MgZn$_{2}$O$_{3}$ [#36] / r2SCAN+rVV10 / shear elastic modulus: 43 GPa / Young's modulus: 118 GPa
Ac3Ge2C12 [P-3m1] / r2SCAN+rVV10 / shear elastic modulus: 56 GPa / Young's modulus: 144 GPa
Sr$_{3}$Al$_{2}$Si$_{3}$O$_{12}$ [#230] / DFT-r2SCAN / shear elastic modulus: 96 GPa / Young's modulus: 240 GPa
CsNO$_{3}$ [#160] / r2SCAN+rVV10 / shear elastic modulus: 6 GPa / Young's modulus: 16 GPa
Ni4CoTe8 [P-3m1] / DFT-r2SCAN / shear elastic modulus: 31 GPa / Young's modulus: 80 GPa
Lu$_{2}$TiTa$_{2}$Si$_{4}$ [#92] / DFT-r2SCAN / shear elastic modulus: 104 GPa / Young's modulus: 253 GPa
SrZn$_{2}$ [#74] / DFT-r2SCAN / shear elastic modulus: 16 GPa / Young's modulus: 42 GPa
MgMo$_{3}$N$_{4}$ [#186] / DFT-PBEsol / shear elastic modulus: 186 GPa / Young's modulus: 460 GPa
Cu(NO3)2 [Pbca] / r2SCAN+U+rVV10 / shear elastic modulus: 14 GPa / Young's modulus: 38 GPa
ordered Ta$_{2}$Se$_{0.5}$S$_{0.5}$ [#99] / r2SCAN+D4 / shear elastic modulus: 55 GPa / Young's modulus: 135 GPa
SrB$_{6}$C$_{15}$N$_{3}$ [#174] / DFT-r2SCAN / shear elastic modulus: 66 GPa / Young's modulus: 163 GPa
Ba$_{7}$Bi$_{2}$V$_{6}$O$_{25}$ [#1] / DFT-r2SCAN / shear elastic modulus: 31 GPa / Young's modulus: 81 GPa
Zr$_{3}$N$_{2}$ [#70] / DFT-r2SCAN / shear elastic modulus: 94 GPa / Young's modulus: 243 GPa
KBaScWO$_{6}$ [#129] / DFT-r2SCAN / shear elastic modulus: 96 GPa / Young's modulus: 240 GPa
CuMgBeAlS$_{4}$ [#82] / DFT-r2SCAN / shear elastic modulus: 37 GPa / Young's modulus: 95 GPa
MnRuIrSn [#131] / DFT-r2SCAN / shear elastic modulus: 89 GPa / Young's modulus: 233 GPa
Ni$_{3}$Ge$_{3}$V$_{2}$O$_{12}$ [#12] / r2SCAN+U / shear elastic modulus: 87 GPa / Young's modulus: 226 GPa
Na$_{11}$Nb$_{4}$O$_{16}$ [#12] / DFT-r2SCAN / shear elastic modulus: 40 GPa / Young's modulus: 100 GPa
SrRuO$_{3}$ [#63] / DFT-r2SCAN / shear elastic modulus: 93 GPa / Young's modulus: 235 GPa; vs expt.: SrRuO3 (Pnma): shear modulus = 60.1 GPa (sound velocities), Young's modulus = 161 GPa (sound velocities)
FeAsO4 [P3121] / r2SCAN+rVV10 / shear elastic modulus: 14 GPa / Young's modulus: 37 GPa
Y$_{3}$Ni$_{2}$ZnN [#227] / DFT-r2SCAN / shear elastic modulus: 48 GPa / Young's modulus: 125 GPa
rock-salt NaF [#225] / DFT-r2SCAN / shear elastic modulus: 35 GPa / Young's modulus: 87 GPa; vs expt.: shear modulus = 31 GPa (rocksalt), Young's modulus = 77 GPa (polycrystal, 298 K)
V5S9 [C2/m] / DFT-r2SCAN / shear elastic modulus: 35 GPa / Young's modulus: 85 GPa
ScPt$_{6}$Zn [#123] / DFT-r2SCAN / shear elastic modulus: 90 GPa / Young's modulus: 238 GPa